DFT results

Pd5InSn (R3m)
functional: PET-MAD-S 1.6 (machine-learned potential)
heat of formation: -0.39 eV per atom

ScSnSbSe₄, two-dimensional structure
functional: HSE06
calculated electronic band gap: 1.05 eV

Zr₂Ga₆C (Fm3̄m)
functional: LDA
remark: doubtful: it includes the strain energy of another functional's geometry
heat of formation: 0.07 eV per atom

2H-SnS₂ (P3̄m1)
functional: PBE+D3(BJ)
atomic volume: 22.6 Å3/atom

Na₂H₆SeSO₁₀ (P1)
functional: PBEsol
a: 5.541 angstrom
b: 5.564 angstrom
length of lattice vector c: 8.043 angstrom
mass per unit volume: 2.392 g/cm^3
mean NN distance: 1.355 angstrom

ordered Sr₀.₅Ca₀.₅O (R3̄m), at 4 GPa
functional: PBE
calculated smallest direct gap: 3.602 eV

TiC (Fm3̄m), lattice parameters set to HfC values
functional: MACE-MPA-0 (machine-learned potential)
remark: without LO-TO splitting
ω_max(Γ): 157 1/cm

Pb2AsTaO6 (Amm2), -2% uniaxial strain along [001]
functional: HSE06@PBE
calculated electronic band gap: 1.23 eV

MnFe₄Co₃ (Pm)
functional: r2SCAN
net magnetization: 2.38 μ_B/atom

ordered Zr₀.₅Ti₀.₅H₂ (C2/m), under biaxial strain of -3% in the (001) plane
functional: PBE
a: 5.348 angstrom
b: 3.277 angstrom
length of lattice vector c: 5.796 angstrom
mass per unit volume: 4.877 g/cm^3
mean NN distance: 1.944 angstrom
distance from zirconium to the closest atom in its first coordination shell: 2.023 angstrom

VTiTaC₃ (I4mm), under biaxial strain of +0.8% in the (001) plane
functional: PET-OMat-S (machine-learned potential)
E_strained − E_unstrained: 2.590 meV per atom
mean biaxial stress (tension positive): 4.986 GPa

Zr₃Ge₃N₈ (C2)
functional: r2SCAN
average distance from the Zr site to its 4 nearest neighbors: 2.105 angstrom

KNO₃-IV
functional: LDA
distance from oxygen to the furthest atom in its first coordination sphere: 1.253 angstrom

Ga₂NP (P3m1)
functional: PBE
elastic stiffness constant C33: 234.3 GPa
elastic stiffness constant C44: 50.84 GPa
Poisson's ratio (Voigt–Reuss–Hill average): 0.272
Vickers hardness HV from an empirical formula: 8.172 GPa
isotropic aggregate VP: 6.034 km s⁻¹
vt (polycrystal): 3.377 km s⁻¹

B1 AlN, under biaxial strain of -0.8% in the (111) plane
functional: MEAM (force field)
atomic volume: 8.4 Å3/atom
observed: unstrained AlN (P63mc): volume = 10.43 Å³/atom (diffraction)

Cd₃Sn₂MgO₆ (P4mm), at 3 GPa
functional: LDA
density of states within about 0.4 eV of the Fermi energy: 0.072 states/eV per atom

WSTe (R3m), at 4 GPa
functional: vdW-DF-cx
mh* (harmonic average over directions): 0.702 m₀

Zn₂PBr, two-dimensional structure
functional: PBEsol
a: 3.959 angstrom
mean NN distance: 2.354 angstrom
distance between the outermost atomic planes: 3.625 angstrom
distance from phosphorus to the closest atom in its first coordination shell: 2.249 angstrom
distance from phosphorus to the furthest atom in its first coordination sphere: 2.287 angstrom

LiScN2F2 (P21/c)
functional: PBEsol
density of states within about 0.4 eV of the Fermi energy: 0.394 states/eV per atom

TaTiSi₂ (Pmmm), lattice parameters set to ZrTiSi₂ values
functional: PBEsol
lowest optical phonon frequency at Γ (imaginary shown as negative): 59.08 1/cm

SrCd₂As₂ (P3̄m1)
functional: PBE+D3
lowest optical phonon frequency at Γ (imaginary shown as negative): 58.49 1/cm

In₃N₂As (P3m1)
functional: PBE
mass per unit volume: 6.215 g/cm^3
mean NN distance: 2.262 angstrom
a: 3.774 angstrom
length of lattice vector c: 9.688 angstrom
average distance from the N site to its 4 nearest neighbors: 2.246 angstrom

Al₅Ga₃Te₄Se₄, two-dimensional structure, +1.6% equibiaxial in-plane strain
functional: HSE06@PBE
remark: doubtful
E_vac − E_CBM: 3.63 eV

HfV3O8 (Cmmm)
functional: PET-OMat-S (machine-learned potential)
polycrystalline shear modulus in the Voigt-Reuss-Hill approximation: 108.2 GPa
Hill Young's modulus EH: 279.0 GPa

CdI2-type MgCl₂, biaxially strained by +1.5% in the (0001) plane, cell otherwise fixed
functional: r2SCAN
mh* (harmonic average over directions): 1.389 m₀

α-MnTe (P63/mmc)
functional: MS2
remark: not the ground state
Fermi-level density of states: 0.514 states/eV per atom
mean Fermi velocity ⟨vF⟩: 4.968 10⁵ m/s
spin polarization near the Fermi level: 15.22 %
maximum spin magnetic moment on a single atom: 4.045 μB
observed: ordered moment = 4.62 μB (single crystal, for Mn, 2 K, single-crystal neutron diffraction)

Ag₂NiSn (Pm)
functional: PET-OMat-S (machine-learned potential)
atomic volume: 17.3 Å3/atom

InGaO₃ (Cm), ε_[010] = -3.6%, uniaxial
functional: PBE+D4
calculated smallest direct gap: 1.310 eV
observed: unstrained InGaO3 (β-Ga2O3 type, C2/m): band gap = 3.3 eV (approximate)

Si₂GeN₄ (P2₁/m), uniaxially strained by +2% along [100], zero transverse strain
functional: GFN1-xTB (tight binding)
mh* (harmonic average over directions): 2.084 m₀
E_strained − E_unstrained: 3.706 meV per atom
uniaxial stress (tension positive): 4.963 GPa

delta2-MoN, biaxially strained by +2.25% in the (0001) plane, cell otherwise fixed
functional: PBE
density of states within about 0.2 eV of the Fermi energy: 0.512 states/eV per atom
mean Fermi velocity ⟨vF⟩: 6.487 10⁵ m/s
E_strained − E_unstrained: 23.22 meV per atom
mean biaxial stress (tension positive): 15.51 GPa

GaSb₃As₄ (R3m)
functional: HSEsol
calculated electronic band gap: 0.51 eV

LiBiV4O12 (P-1), at 5 GPa
functional: LDA+U
atomic volume: 10.8 Å3/atom